First-principles data

| compound | symmetry | theory | remark | result | measured |
|---|---|---|---|---|---|
| CuZn(OH)4 | Pm | r2SCAN+rVV10 | - | largest local moment 0.69 μ_B; saturation magnetization 0.00 T; energy advantage of parallel spin alignment over the best alternative arrangement -4 meV per magnetic atom | - |
| FeGaCl3 | P-1 | r2SCAN+U+rVV10 | - | largest local moment 3.56 μ_B; saturation magnetization 0.00 T; energy advantage of parallel spin alignment over the best alternative arrangement -49.6 meV per magnetic atom | - |
| CeCu3Ru4O12 | Im-3 | r2SCAN+U | - | largest local moment 0.80 μ_B; saturation magnetization 0.17 T; magnitude of the spin polarisation of the Fermi-level density of states 100 % | - |
| LuCrO4 | I41/a | DFT (PBEsol) | - | largest local moment 0.74 μ_B; saturation magnetization 0.18 T; magnitude of the spin polarisation of the Fermi-level density of states 100 %; energy advantage of parallel spin alignment over the best alternative arrangement 13 meV per magnetic atom | - |
| KMn4As3 | P4/mmm | DFT (r2SCAN) | - | largest local moment 3.96 μ_B; saturation magnetization 0.00 T; energy advantage of parallel spin alignment over the best alternative arrangement -387.7 meV per magnetic atom | - |
| Ga4NbO8 | C2/m | DFT (r2SCAN) | - | largest local moment 0.26 μ_B; saturation magnetization 0.00 T; energy advantage of parallel spin alignment over the best alternative arrangement -22 meV per magnetic atom | - |
| Fe5RhN4 | P-4m2 | DFT (r2SCAN) | - | largest local moment 3.03 μ_B; saturation magnetization 0.38 T; magnitude of the spin polarisation of the Fermi-level density of states 30 %; energy advantage of parallel spin alignment over the best alternative arrangement -89 meV per magnetic atom | - |
| Ca4EuO5 | I4/mmm | DFT (r2SCAN) | the magnetic order is undecided | largest local moment 6.58 μ_B; saturation magnetization 0.57 T; magnitude of the spin polarisation of the Fermi-level density of states 95 %; energy advantage of parallel spin alignment over the best alternative arrangement 0.0 meV per magnetic atom | - |
| Mn2SeS | R-3m | r2SCAN+rVV10 | - | largest local moment 4.29 μ_B; saturation magnetization 0.00 T; energy advantage of parallel spin alignment over the best alternative arrangement -116 meV per magnetic atom | - |
| Tb3Mg11Ru2 | P-3m1 | DFT (r2SCAN) | 4f moments left out; the magnetic order is undecided | largest local moment 0.05 μ_B; saturation magnetization 0.01 T; magnitude of the spin polarisation of the Fermi-level density of states 7 %; energy advantage of parallel spin alignment over the best alternative arrangement 2 meV per magnetic atom | - |
| Ca2MnReO6 | R3 | DFT (r2SCAN) | - | largest local moment 3.80 μ_B; saturation magnetization 0.00 T; energy advantage of parallel spin alignment over the best alternative arrangement -18 meV per magnetic atom | Ca2MnReO6 (monoclinic double perovskite, P21/c): ordered moment 4.35 μB (for Mn, 2 K, neutron powder diffraction) |
| barium monoferrite (BaFe2O4) | R3 | r2SCAN+U | - | largest local moment 3.67 μ_B; saturation magnetization 0.00 T; energy advantage of parallel spin alignment over the best alternative arrangement -349 meV per magnetic atom | BaFe2O4 (gamma, stuffed tridymite, orthorhombic Cmc2_1, Cmc21): ordered moment 3.74 μB (for Fe, 300 K, neutron powder diffraction) |
| Ag5Fe3In2S10 | Pmm2 | DFT (r2SCAN) | - | largest local moment 3.47 μ_B; saturation magnetization 0.00 T; energy advantage of parallel spin alignment over the best alternative arrangement -349 meV per magnetic atom | - |
| CsCuF4 | P-62m | hybrid DFT (HSE06) | - | largest local moment 1.26 μ_B; saturation magnetization 0.00 T; energy advantage of parallel spin alignment over the best alternative arrangement -134 meV per magnetic atom | - |
| Cs2MnRhH6 | C2/m | DFT (r2SCAN) | - | largest local moment 3.48 μ_B; saturation magnetization 0.26 T; energy advantage of parallel spin alignment over the best alternative arrangement 2 meV per magnetic atom | - |
| vanadium(III) oxyfluoride (VOF) | P4_12_12 | r2SCAN+U | - | largest local moment 1.53 μ_B; saturation magnetization 0.71 T; energy advantage of parallel spin alignment over the best alternative arrangement 18 meV per magnetic atom | - |
| AgFeBr4 | P-42c | r2SCAN+U | - | largest local moment 3.89 μ_B; saturation magnetization 0.00 T; energy advantage of parallel spin alignment over the best alternative arrangement -7 meV per magnetic atom | - |
| NaMn2SbSe | I4_1md | DFT (r2SCAN) | - | largest local moment 4.07 μ_B; saturation magnetization 0.00 T; energy advantage of parallel spin alignment over the best alternative arrangement -382 meV per magnetic atom | - |
| Ba3Re2O7 | I4/mmm | r2SCAN+rVV10 | - | largest local moment 1.18 μ_B; saturation magnetization 0.00 T | - |
| Ni2(AsO4)Cl | I4_1/amd | r2SCAN+U | - | largest local moment 1.67 μ_B; saturation magnetization 0.00 T; energy advantage of parallel spin alignment over the best alternative arrangement -17 meV per magnetic atom | - |
| EuUO3 | Pnma | DFT (r2SCAN) | - | largest local moment 6.65 μ_B; saturation magnetization 1.33 T; energy advantage of parallel spin alignment over the best alternative arrangement 9 meV per magnetic atom | - |
| manganese selenophosphate (MnPSe3) | R-3 | r2SCAN+rVV10 | - | largest local moment 4.38 μ_B; saturation magnetization 0.00 T; energy advantage of parallel spin alignment over the best alternative arrangement -45 meV per magnetic atom | ordered moment 4.74 μB (for Mn, 4.2 K, neutron powder diffraction) |
| Cs3CrTe3 | P6_3/mcm | DFT (r2SCAN) | the magnetic order is undecided | largest local moment 3.35 μ_B; saturation magnetization 0.11 T; energy advantage of parallel spin alignment over the best alternative arrangement 0.0 meV per magnetic atom | - |
| Na3MnS4 | P-42_1c | DFT (r2SCAN) | - | largest local moment 1.90 μ_B; saturation magnetization 0.00 T; energy advantage of parallel spin alignment over the best alternative arrangement -21 meV per magnetic atom | - |